First-principles data

Q: What does r²SCAN+SOC give for a SrGeN₂(001) slab [No. 14] (5.2 Å film)?
A: The ionization energy is 3.39 eV.

Experimentally, Cd5SeTe4 (alloy, F-43m) has a band gap of 1.43 eV (photoluminescence).
Task: estimate the r²SCAN result for Cd5SeTe4 [I-4m2].
Answer: calculated band gap E_g 1.04 eV

Q: What does GGA-PBEsol give for Sn₂ZnAu₃Sc₃ [No. 38]?
A: The volume per atom is 19.5 Å³ per atom.

Task: estimate the HISS result for In₈FeLa₂ [No. 123] (remark: not the ground state).
Answer: average DOS within approximately ±0.4 eV of the Fermi level 0.373 states/eV per atom, spin polarization around the Fermi energy -12.32 % and largest atomic spin magnetic moment 3.278 Bohr magnetons

Task: estimate the DFT-LDA result for a neutral vacant Ge site (next to 5 Mo and 5 W) in Mo₅W₅Ge₆ [No. 1] (32-atom cell, from the pure elements) (remark: doubtful: it includes the strain energy of another functional's geometry).
Answer: formation energy E_f 2.33 eV

Task: estimate the PBEsol+DMFT result for TaNbP4 [P1].
Answer: long-time d-shell moment in the paramagnet (maximum over sites) 0.000 Bohr magnetons, largest unscreened (instantaneous) d-shell local moment 1.695 Bohr magnetons and quasiparticle mass enhancement factor m*/m_b 1.024

Task: estimate the PET-OMat-S (machine-learned potential) result for Cd₄Rh₃Pd₅Ba₄ [No. 8].
Answer: aggregate shear-wave velocity V_S 1.421 km/s and Debye characteristic temperature from elastic data 158.8 K

Task: estimate the HSE12 result for a Pd₂LaGeSb(110) slab [No. 129] (4.5 Å film).
Answer: work function φ 4.34 eV

Q: What does r²SCAN+D3(BJ) give for a neutral vacant S site (site 6 of 6) in VMo₃S₆Se₂ [No. 8] (24-atom cell, from the pure elements)?
A: The formation energy E_f is 3.10 eV.

Q: What does r²SCAN give for a neutral Cd vacancy in Rb2MgCdF6 [P4/mmm] (40-atom cell, from the pure elements)?
A: The formation energy E_f is 8.61 eV.

Task: estimate the GGA-PBEsol result for a neutral Hf vacancy in Hf2ZrTiO8 [C2/m] (36-atom cell).
Answer: largest atomic spin magnetic moment 0.512 Bohr magnetons

Task: estimate the GGA-PBEsol result for a (110) thin film of BiAgMg (about 12 Å thick).
Answer: average DOS within approximately ±0.2 eV of the Fermi level 0.231 states/eV per atom

Task: estimate the rVV10 result for a Ga-for-Ge substitution (4-fold site) in germanium monosulfide [No. 38] (1 in 12).
Answer: average DOS within approximately ±0.4 eV of the Fermi level 0.186 states/eV per atom

Q: What does GGA-PBEsol give for a CsCl-type AgSc(110) slab (14.4 Å film)?
A: The surface formation energy is 1.28 J m-2.

Task: estimate the r²SCAN result for a Cd₅STe₄(112̄0) slab [No. 160] (4.5 Å film).
Answer: mean distance to the closest neighbouring atom 2.678 angstrom, height difference between the highest and lowest nuclei in the film 2.951 angstrom and shortest interatomic distance 2.471 angstrom

Task: estimate the DFT-LDA result for a (010) thin film of SnRuLa₃ (about 7 Å thick (on the ordered crystal's own axes)).
Answer: calculated band gap E_g 0.00 eV

Task: estimate the HSE03 result for a Zr₄Hf₄Sc₃(001) slab [No. 71] (17.4 Å film).
Answer: average DOS within approximately ±0.2 eV of the Fermi level 1.030 states/eV per atom

Task: estimate the rVV10 result for a neutral vacant S site (site 4 of 4) in Mo₂WZrS₈ [No. 187] (36-atom cell, from the pure elements).
Answer: formation energy E_f 2.45 eV

Q: What does HSE give for a W₆Ta₅Hf(001) slab [No. 71] (20.5 Å film)?
A: The average DOS within approximately ±0.2 eV of the Fermi level is 0.783 states/eV per atom.

Q: What does HSE give for In₅AuLa [No. 123]?
A: The average DOS within approximately ±0.4 eV of the Fermi level is 0.373 states/eV per atom.

Task: estimate the HSE result for a neutral Ga antisite on the Sc site (13-fold site) in Ga₂NiSc₆ [No. 189] (27-atom cell) (remark: doubtful).
Answer: M_tot per cell 8.071 Bohr magnetons

Experimentally, Al2SiO5 (P-1) has a band gap of 9.4 eV (kyanite, 300 K, normal-incidence specular reflectance).
Q: What does HSE give for kyanite (Al₂SiO₅) [No. 2]?
A: The calculated width of the largest electronic gap close to E_F is 7.722 eV and the calculated E_LUMO − E_HOMO is 7.722 eV.

Task: estimate the r²SCAN+D3(BJ) result for a 2D form of NbO₂I [No. 62] (1 layer).
Answer: electron affinity χ 4.75 eV

Q: What does r²SCAN give for Li₄SiGeS₆ [No. 8]?
A: The volume per atom is 19.6 Å³ per atom.